Within hybrid DFT (HSE06), SrPt3O6 in C2/m is found to have a calculated min. direct gap of 1.84 eV.
tetragonal LaBa<sub>2</sub>BO<sub>5</sub> in I4/mcm, #140 was studied in hybrid DFT (HSE06), where its calculated min. direct gap equals 4.49 eV, its calculated density equals 6.58 g/cm^3 and its energy relative to competing phases equals 221 meV per atom.
triclinic Nb<sub>2</sub>KrF<sub>12</sub> in P-1, #2 was studied in hybrid DFT (HSE06), where its calculated min. direct gap equals 5.59 eV.
SrTe2O7 in P212121 was studied in r²SCANh, where its calculated min. direct gap equals 3.31 eV, its calculated density equals 5.12 g/cm^3 and its energy relative to competing phases equals 48 meV per atom.
Within rev-vdW-DF2, orthorhombic SbBF<sub>8</sub> in Cmcm, #63 is found to have a calculated min. direct gap of 4.29 eV.
LaZnSbO in P4/nmm was studied in hybrid DFT (HSE06), where its calculated min. direct gap equals 0.61 eV, its calculated SOC-corrected band gap equals 0.37 eV, its calculated density equals 6.61 g/cm^3 and its energy relative to competing phases equals -68 meV per atom.
Within r²SCAN+U, monoclinic Mo<sub>2</sub>CrGaO<sub>8</sub> in Cm, #8 is found to have a calculated min. direct gap of 1.65 eV.
Within hybrid DFT (HSE06), rhombohedral Al<sub>3</sub>As<sub>5</sub>O<sub>12</sub> in R3, #146 is found to have a calculated min. direct gap of 5.04 eV, a calculated SOC-corrected band gap of 5.04 eV, a calculated density of 4.42 g/cm^3 and an energy relative to competing phases of 175 meV per atom.
Within hybrid DFT (HSE06), KBiO3 in Pn-3 is found to have a calculated min. direct gap of 2.23 eV, a calculated SOC-corrected band gap of 2.18 eV, a calculated density of 5.88 g/cm^3 and an energy relative to competing phases of 14 meV per atom. In experiments on KBiO3 (phase not stated), the band gap is 2.04 eV.
Within hybrid DFT (HSE06), CaZnO2 in R-3m is found to have a calculated min. direct gap of 4.73 eV, a calculated density of 4.93 g/cm^3 and an energy relative to competing phases of 117 meV per atom.
Within hybrid DFT (HSE06), cubic Nb<sub>3</sub>Sb<sub>2</sub>Te<sub>5</sub> in I-43m, #217 is found to have a calculated min. direct gap of 1.50 eV.
Within PBE0, sapphire (Al<sub>2</sub>O<sub>3</sub>) is found to have a calculated min. direct gap of 8.90 eV, a calculated density of 4.00 g/cm^3 and an energy relative to competing phases of -347 meV per atom. When it is measured, the band gap is 9.1 eV (corundum, 300 K, normal-incidence specular reflectance) and the density is 4 g/cm³ (corundum, 298 K).
Within DFT (r2SCAN), rhombohedral ordered Ba<sub>0.5</sub>Ca<sub>0.5</sub>O in R-3m, #166 is found to have a calculated min. direct gap of 3.01 eV.
Within hybrid DFT (HSE06), orthorhombic CdSiN<sub>2</sub> in Pna2<sub>1</sub>, #33 is found to have a calculated min. direct gap of 3.39 eV and a calculated SOC-corrected band gap of 2.85 eV.
Within hybrid DFT (HSE06), rhombohedral Li<sub>5</sub>K<sub>27</sub>Si<sub>32</sub> in R3, #146 is found to have a calculated min. direct gap of 2.20 eV, a calculated density of 1.69 g/cm^3 and an energy relative to competing phases of 15 meV per atom.
hexagonal Ca<sub>2</sub>BaH<sub>6</sub> in P-62m, #189 was studied in hybrid DFT (HSE06), where its calculated min. direct gap equals 4.11 eV and its calculated SOC-corrected band gap equals 3.88 eV.
Within hybrid DFT (HSE06), BiMgTaO6 in P42nm is found to have a calculated min. direct gap of 2.68 eV.
orthorhombic CrCuO<sub>4</sub> in Cmcm, #63 was studied in hybrid DFT (HSE06), where its calculated min. direct gap equals 3.09 eV.
monoclinic Mn<sub>5</sub>Y<sub>6</sub>CaO<sub>18</sub> in P2<sub>1</sub>, #4 was studied in r²SCAN+U, where its calculated min. direct gap equals 0.45 eV.
Within hybrid DFT (HSE06), GeSi4C5 in P21 is found to have a calculated min. direct gap of 3.38 eV and a calculated SOC-corrected band gap of 3.21 eV.
1T-PtS2 in P-3m1 was studied in hybrid DFT (HSE06), where its calculated min. direct gap equals 1.42 eV and its calculated SOC-corrected band gap equals 0.90 eV. As measured, it has a band gap of 0.7 eV (powder, quoted from Hulliger).
Within hybrid DFT (HSE06), C in Fd-3m is found to have a calculated min. direct gap of 6.99 eV. Measurements on C (Fd-3m) find a smallest direct gap of 7.3 eV (diamond, 298 K).
triclinic KV<sub>2</sub>Mo<sub>2</sub>O<sub>12</sub>As in P-1, #2 was studied in hybrid DFT (HSE06), where its calculated min. direct gap equals 2.79 eV and its calculated SOC-corrected band gap equals 2.79 eV.
Within hybrid DFT (HSE06), delafossite NbCuN<sub>2</sub> is found to have a calculated min. direct gap of 1.47 eV and a calculated SOC-corrected band gap of 1.12 eV. In the lab, it shows an optical gap of 1.3 eV (optical absorption onset).
Within hybrid DFT (HSE06), zinc blende ZnTe is found to have a calculated min. direct gap of 2.32 eV. Experimentally, it has a band gap of 2.26 eV.
Within hybrid DFT (HSE06), orthorhombic BiTeO<sub>3</sub>I in Pmn2<sub>1</sub>, #31 is found to have a calculated min. direct gap of 3.57 eV, a calculated SOC-corrected band gap of 2.54 eV, a calculated density of 5.23 g/cm^3 and an energy relative to competing phases of 38 meV per atom.
tetragonal Al<sub>2</sub>ZnGeAs<sub>4</sub> in I-42m, #121 was studied in hybrid DFT (HSE06), where its calculated min. direct gap equals 1.78 eV, its calculated SOC-corrected band gap equals 1.51 eV, its calculated density equals 4.47 g/cm^3 and its energy relative to competing phases equals 6 meV per atom.
KGe2SiP3 in Pmc21 was studied in hybrid DFT (HSE06), where its calculated min. direct gap equals 2.20 eV and its calculated SOC-corrected band gap equals 2.19 eV.
trigonal VLi<sub>2</sub>S<sub>2</sub> in P-3m1, #164 was studied in hybrid DFT (HSE06), where its calculated min. direct gap equals 3.74 eV.
rhombohedral Re<sub>3</sub>InN<sub>6</sub> in R32, #155 was studied in hybrid DFT (HSE06), where its calculated min. direct gap equals 1.14 eV and its calculated SOC-corrected band gap equals 1.09 eV.
Within hybrid DFT (HSE06), rhombohedral WY<sub>6</sub>O<sub>12</sub> in R-3, #148 is found to have a calculated min. direct gap of 4.77 eV, a calculated SOC-corrected band gap of 4.61 eV, a calculated density of 5.92 g/cm^3 and an energy relative to competing phases of -14 meV per atom. As measured, WY6O12 (Fm-3m) has a density of 6000 kg/m³.
monoclinic ordered Ga<sub>0.5</sub>Al<sub>1.5</sub>O<sub>3</sub> in P2<sub>1</sub>, #4 was studied in hybrid DFT (HSE06), where its calculated min. direct gap equals 6.36 eV and its calculated SOC-corrected band gap equals 6.34 eV. As measured, Ga0.5Al1.5O3 (alloy, R-3c) has a band gap of 7.88 eV (film, XPS energy-loss onset).